Simulation summary

Q: What does HSE06 give for a neutral Ge vacancy (6-fold site) in Sn3Ge2SiN8 (R3m) (56-atom cell)?
A: The theoretical largest E<sub>g</sub> near the Fermi energy is 1.156 eV, the total spin moment m<sub>s</sub> of the cell is 4 Bohr magnetons and the maximum site-projected spin moment is 0.527 Bohr magnetons.

Q: What does LDA+U give for Mg<sub>2</sub>CuF<sub>8</sub> (magnesium copper fluoride) (No. 12)?
A: The magnetic moment per atom is 0.09 μ_B/atom.

Task: estimate the PBEsol result for a (001)-oriented film of LaPdGe<sub>2</sub> (lanthanum palladium germanide) (thickness ≈ 9 Å).
Answer: density of states within about 0.2 eV of the Fermi energy 0.515 states/eV per atom

Q: What does SCAN0 give for In<sub>3</sub>Al<sub>2</sub>P<sub>5</sub> (indium aluminum phosphide) (No. 8)?
A: The theoretical largest E<sub>g</sub> near the Fermi energy is 2.817 eV and the theoretical HOMO-LUMO gap is 2.817 eV.
Experimentally, In3Al2P5 (alloy, P63mc) has a band gap of 2.23 eV (nanostructure, 300 K, photoluminescence).

Task: estimate the PBEsol result for a B-on-Ge substitution (B<sub>Ge</sub>) (site 2 of 8) in Ge<sub>8</sub>S<sub>3</sub>SeTe<sub>4</sub> (No. 1) (1/16 substitution) (remark: doubtful: the moment doesn't fit the electron count, so bands are partly filled on this k-mesh).
Answer: total spin moment m<sub>s</sub> of the cell 0.889 Bohr magnetons and maximum site-projected spin moment 0.288 Bohr magnetons

Q: What does HSE06 give for a neutral Ti-on-Si antisite defect (Ti<sub>Si</sub>) in TiRh<sub>2</sub>Si (titanium rhodium silicide) (No. 139) (supercell of 32 atoms)?
A: The density of states within about 0.4 eV of the Fermi energy is 0.267 states/eV per atom.

Task: estimate the r²SCAN result for a (110) slab of Ca<sub>2</sub>Cr<sub>3</sub>O<sub>8</sub> (calcium chromium oxide) (No. 12) (10.2 Å thick).
Answer: magnetic moment per atom 0.46 μ_B/atom

Task: estimate the OFR2 result for L12 NbRu<sub>3</sub>.
Answer: density of states within about 0.4 eV of the Fermi energy 1.111 states/eV per atom

Q: What does r²SCAN give for a Co-on-Sn substitution (Co<sub>Sn</sub>) in rock-salt tin selenide (Co doping level: 12.5%) (remark: doubtful: the cell isn't fully relaxed)?
A: The total spin moment m<sub>s</sub> of the cell is 2.969 Bohr magnetons and the maximum site-projected spin moment is 2.410 Bohr magnetons.

Task: estimate the MACE-MPA-0 (machine-learned potential) result for Se substituting for S in LaCu3S3 (R-3) (1 in 12).
Answer: ΔE<sub>sub</sub> 0.25 eV

Task: estimate the vdW-DF2 result for the (11-20) surface of B4P2AsSb (R3m) (5.1 Å film) (remark: doubtful: it includes the strain energy of another functional's geometry).
Answer: surface energy σ 1.08 J/m²

Task: estimate the SCAN result for LaRhGa<sub>4</sub>Si<sub>2</sub> (lanthanum rhodium gallium silicide) (No. 123).
Answer: density of states within about 0.4 eV of the Fermi energy 0.340 states/eV per atom